First-principles data

With rev-vdW-DF2, we obtain for hexagonal ordered Ge<sub>0.5</sub>Si<sub>0.5</sub>C (space group P-6m2, no. 187) (at 8 GPa) a unit-cell edge length a of 3.141 Å, a lattice constant c of 5.987 Å, a calculated density of 4.049 g cm⁻³, a mean nearest-neighbour distance of 1.813 Å, a minimum distance from Ge to its nearest neighbors of 1.813 Å and a longest Ge–X distance (X = first-shell neighbor) of 1.813 Å.
Calculations on monoclinic ordered CuIn<sub>0.75</sub>Al<sub>0.25</sub>O<sub>2</sub> (space group C2/m, no. 12) (under biaxial strain of +1.5% in the (001) plane) with DFT (PBEsol) yield a unit-cell edge length a of 11.78 Å, a b-axis lattice constant of 3.228 Å, a lattice constant c of 11.06 Å, a calculated density of 6.046 g cm⁻³, a mean nearest-neighbour distance of 1.913 Å and a minimum distance from Cu to its nearest neighbors of 1.825 Å.
With DFT (PBE), we obtain for NiSnAs2 (space group R3m) (+1% uniaxial strain along [11-20]) a unit-cell edge length a of 3.983 Å, a lattice constant c of 20.41 Å, a calculated density of 5.768 g cm⁻³, a mean nearest-neighbour distance of 2.411 Å, a minimum distance from Ni to its nearest neighbors of 2.315 Å and a longest Ni–X distance (X = first-shell neighbor) of 2.356 Å.
With DFT (PBEsol), we obtain for orthorhombic SnCuAg<sub>2</sub> (space group Pmn2<sub>1</sub>, no. 31) (at 15 GPa) a unit-cell edge length a of 4.469 Å, a b-axis lattice constant of 4.821 Å, a lattice constant c of 5.618 Å, a calculated density of 10.92 g cm⁻³, a mean nearest-neighbour distance of 2.723 Å and a minimum distance from Sn to its nearest neighbors of 2.718 Å.
Calculations on rhombohedral Mn<sub>2</sub>OSe (space group R-3m, no. 166) with DFT (PBEsol) yield a unit-cell edge length a of 3.300 Å, a lattice constant c of 16.85 Å, a calculated density of 6.420 g cm⁻³, a mean nearest-neighbour distance of 2.287 Å, a minimum distance from O to its nearest neighbors of 2.194 Å and a longest O–X distance (X = first-shell neighbor) of 2.194 Å.
With DFT (PBEsol), we obtain for monoclinic SnNiCu<sub>2</sub> (space group Pm, no. 6) (uniaxial [100] strain of +1%) a unit-cell edge length a of 4.721 Å, a b-axis lattice constant of 4.257 Å, a lattice constant c of 5.306 Å, a calculated density of 9.485 g cm⁻³, a mean nearest-neighbour distance of 2.580 Å and a minimum distance from Cu to its nearest neighbors of 2.542 Å.
Calculations on monoclinic NiPdSi<sub>2</sub> (space group P2<sub>1</sub>/m, no. 11) (under biaxial strain of -0.75% in the (001) plane) with DFT (PBEsol) yield a unit-cell edge length a of 5.319 Å, a b-axis lattice constant of 3.370 Å, a lattice constant c of 5.889 Å, a calculated density of 6.962 g cm⁻³, a mean nearest-neighbour distance of 2.327 Å and a minimum distance from Pd to its nearest neighbors of 2.429 Å.
With DFT (PBE), we obtain for rhombohedral SnMgLi<sub>2</sub>Ge<sub>2</sub> (space group R3m, no. 160) (under biaxial strain of -0.8% in the (0001) plane) a unit-cell edge length a of 4.464 Å, a lattice constant c of 22.14 Å, a calculated density of 3.939 g cm⁻³, a mean nearest-neighbour distance of 2.671 Å, a minimum distance from Sn to its nearest neighbors of 2.678 Å and a longest Sn–X distance (X = first-shell neighbor) of 3.326 Å.
With r2SCAN meta-GGA, we obtain for In3Al3N5P (space group P3m1) (+1.5% biaxial strain in the (0001) plane) a unit-cell edge length a of 3.492 Å, a lattice constant c of 16.73 Å, a calculated density of 4.949 g cm⁻³, a mean nearest-neighbour distance of 2.012 Å, a minimum distance from N to its nearest neighbors of 1.861 Å and a longest N–X distance (X = first-shell neighbor) of 2.196 Å.
With PBE+D3(BJ), we obtain for Ta2Mo2O11 (space group R-3m) (+2.25% uniaxial strain along [11-20]) a unit-cell edge length a of 5.674 Å, a lattice constant c of 24.97 Å, a calculated density of 5.144 g cm⁻³, a mean nearest-neighbour distance of 1.816 Å, a minimum distance from Ta to its nearest neighbors of 1.918 Å and a longest Ta–X distance (X = first-shell neighbor) of 2.058 Å. Experimentally, unstrained Ta2Mo2O11 (R-3m) has a = 5.625, c = 25.151 Å (296 K, powder X-ray diffraction).
Calculations on tetragonal Al<sub>2</sub>BiLaO<sub>6</sub> (space group P4<sub>2</sub>/mcm, no. 132) (under biaxial strain of -2% in the (001) plane) with r2SCAN meta-GGA yield a unit-cell edge length a of 5.216 Å, a lattice constant c of 7.757 Å, a calculated density of 7.835 g cm⁻³, a mean nearest-neighbour distance of 2.005 Å, a minimum distance from Bi to its nearest neighbors of 2.484 Å and a longest Bi–X distance (X = first-shell neighbor) of 2.884 Å.
With DFT (PBE), we obtain for trigonal ordered W<sub>0.5</sub>Mo<sub>0.5</sub>N (space group P3m1, no. 156) (under biaxial strain of -0.75% in the (11-20) plane) a unit-cell edge length a of 2.930 Å, a lattice constant c of 6.308 Å, a calculated density of 10.81 g cm⁻³, a mean nearest-neighbour distance of 1.984 Å, a minimum distance from W to its nearest neighbors of 1.976 Å and a longest W–X distance (X = first-shell neighbor) of 2.077 Å.
With PBE+D3(BJ), we obtain for monoclinic SnSSe (space group Cm, no. 8) (uniaxial [010] strain of -1%) a unit-cell edge length a of 24.62 Å, a b-axis lattice constant of 3.716 Å, a lattice constant c of 6.512 Å, a calculated density of 5.308 g cm⁻³, a mean nearest-neighbour distance of 2.632 Å and a minimum distance from Sn to its nearest neighbors of 2.595 Å.
Calculations on rhombohedral PdPtSi<sub>4</sub> (space group R-3m, no. 166) with DFT (PBE) yield a unit-cell edge length a of 4.358 Å, a lattice constant c of 17.10 Å, a calculated density of 7.330 g cm⁻³, a mean nearest-neighbour distance of 2.520 Å, a minimum distance from Pt to its nearest neighbors of 2.518 Å and a longest Pt–X distance (X = first-shell neighbor) of 2.603 Å.
Calculations on HfSSe (space group R3m) with DFT (PBE) yield a unit-cell edge length a of 7.497 Å, a lattice constant c of 18.32 Å, a calculated density of 6.471 g cm⁻³, a mean nearest-neighbour distance of 2.600 Å, a minimum distance from Hf to its nearest neighbors of 2.552 Å and a longest Hf–X distance (X = first-shell neighbor) of 2.697 Å.
With DFT (PBE), we obtain for Th2S3-type Ti2O3 (space group Pnma) a unit-cell edge length a of 7.878 Å, a b-axis lattice constant of 2.853 Å, a lattice constant c of 8.194 Å, a calculated density of 5.184 g cm⁻³, a mean nearest-neighbour distance of 2.053 Å and a minimum distance from O to its nearest neighbors of 2.001 Å. When it is measured, a = 7.825, b = 2.851, c = 8.097 Å (powder, X-ray diffraction, on the paper's own axes). When Ti2O3 (corundum type, R-3c) is measured, the density is 4486 kg/m³.